At the r2SCAN0 level, C15 HfZn$_{2}$ (space group Fd-3m, #227) shows a net magnetization of 0.42 μB per atom.

As measured, Eu1 O3 Ti1 (perovskite, slightly tetragonal at low temperature, I4/mcm) has a saturation moment per atom of 1.346 μB (powder, SQUID magnetometry). At the vdW-DF-cx level, Eu1 O3 Ti1 (space group Pm-3m, #221) (remark: in its own antiferromagnetic order) shows a net magnetization of 0.00 μB per atom.

According to r²SCAN, monoclinic W$_{18}$O$_{49}$ has a net magnetization of 0.00 μB per atom.

According to PBE+D3, Cu$_{12}$Sb$_{4}$S$_{13}$ tetrahedrite has a net magnetization of 0.00 μB per atom.

At the revTPSS level, PbTaSe2 (space group P-6m2) shows a net magnetization of 0.00 μB per atom.

At the BLYP level, Ba2 Cu1 O6 Te1 (space group C2/m, #12) (remark: it relaxed far from the starting structure; in its own antiferromagnetic order) shows a net magnetization of 0.00 μB per atom.

At the PBE+D3 level, Cl1 O1 Ti1 (space group Pmmn, #59) shows a net magnetization of 0.00 μB per atom.

According to vdW-DF3-opt2, YCo3B2 (space group P6/mmm) has a net magnetization of 0.00 μB per atom.

According to MS2, kieserite-type FeSO$_{4}$·H$_{2}$O (remark: in its own antiferromagnetic order) has a net magnetization of 0.00 μB per atom.

At the vdW-DF2 level, TmPt3 (space group Pm-3m) (remark: 4f moments left out) shows a net magnetization of 0.00 μB per atom.

At the r2SCAN+D3 level, filled skutterudite CeFe4P12 (space group Im-3) shows a net magnetization of 0.00 μB per atom.

At the PBE0 level, Eu1 K2 Se5 Si1 (space group P2$_{1}$/c, #14) shows a net magnetization of 0.78 μB per atom.

At the LAK level, Hf1 Rh3 (space group Pm-3m, #221) shows a net magnetization of 0.00 μB per atom.

At the revPBE level, zircon-type YCrO$_{4}$ shows a net magnetization of 0.17 μB per atom.

At the PBE+D3 level, Cl1 Cr1 O1 (space group Pmmn, #59) (remark: in its own antiferromagnetic order) shows a net magnetization of 0.00 μB per atom.

According to vdW-DF-cx, CsGdHgSe3 (space group Cmcm) (remark: in its own antiferromagnetic order) has a net magnetization of 0.00 μB per atom.

At the revPBE+D3 level, CdI2-type VCl2 (space group P-3m1) (remark: in its own antiferromagnetic order) shows a net magnetization of 0.00 μB per atom.

At the GGA-PBEsol level, Ba2 Bi1 Fe1 S5 (space group Pnma, #62) (remark: in its own antiferromagnetic order) shows a net magnetization of 0.00 μB per atom.

According to LAK, filled skutterudite PrRu₄P₁₂ (remark: 4f moments left out) has a net magnetization of 0.00 μB per atom.

At the PBE+U level, MnI2 (space group P-3m1) shows a net magnetization of 1.67 μB per atom.

At the rev-vdW-DF2 level, MgCr2O4 (space group Fd-3m) (remark: in its own antiferromagnetic order) shows a net magnetization of 0.00 μB per atom.

According to HSE06+D3, bcc Mo has a net magnetization of 0.00 μB per atom.

At the r2SCAN+D4 level, TmPt2 (space group Fd-3m) (remark: 4f moments left out) shows a net magnetization of 0.00 μB per atom.

According to rVV10, Ru2 Si2 U1 (space group I4/mmm, #139) (remark: in its own antiferromagnetic order) has a net magnetization of 0.00 μB per atom.

At the rVV10 level, TiMn2 (space group P63/mmc) shows a net magnetization of 0.00 μB per atom.

According to GGA-PBE, K2EuGeSe5 (space group P21/c) (remark: it relaxed far from the starting structure; in its own antiferromagnetic order) has a net magnetization of 0.00 μB per atom.

According to DFT-LDA, C14 ScMn$_{2}$ has a net magnetization of 0.00 μB per atom.

According to vdW-DF-cx, Gd2 O3 (space group Ia-3, #206) has a net magnetization of 0.00 μB per atom.

Experimentally, YMnO3 (hexagonal, P63cm) has a saturation moment per atom of 0.04 μB (in a saturating field, average per Mn over oxygen-deficient strained film on Al2O3 with coexisting ferromagnetic and antiferromagnetic regions, SQUID magnetometry). According to HSE, hexagonal YMnO$_{3}$ (space group P6$_{3}$cm, #185) has a net magnetization of 0.27 μB per atom.

At the r2SCAN+D3 level, layered perovskite Sr2RuO4 (space group I4/mmm) shows a net magnetization of 0.29 μB per atom.

In experiments on FeB (Pnma), the saturation moment per atom is 0.56 μB (extrapolated to 0 K). At the GGA-PBE level, β-FeB (space group Pnma, #62) shows a net magnetization of 0.58 μB per atom.

According to DFT-LDA, rutile-type MnF$_{2}$ (remark: in its own antiferromagnetic order) has a net magnetization of 0.00 μB per atom.